Simulation summary

- ordered PbS$_{0.5}$Se$_{0.5}$ (No. 123), (110) facet, film 9.0 angstroms in thickness: HSE06@PBE ionization potential 4.72 eV
- Ta2C (P-31m): DFT (LDA) volume 13.4 Å³ per atom [observed: Ta2C (P-3m1): volume = 13.77 Å³/atom (293 K, diffraction)]